MgAu2ZnAl [P3m1, trigonal], point defect Al_Mg^{0}, 30-atom cell
functional: r²SCAN-L
density of states N(E) averaged over approximately E_F ± 0.4 eV: 0.253 states/eV per atom

UGa3 [Pm-3m]
functional: DFT-r2SCAN
density of states N(E) averaged over approximately E_F ± 0.4 eV: 0.466 states/eV per atom
largest atomic spin magnetic moment: 2.334 μ_B
expt.: ordered moment = 0.7 μB (for U)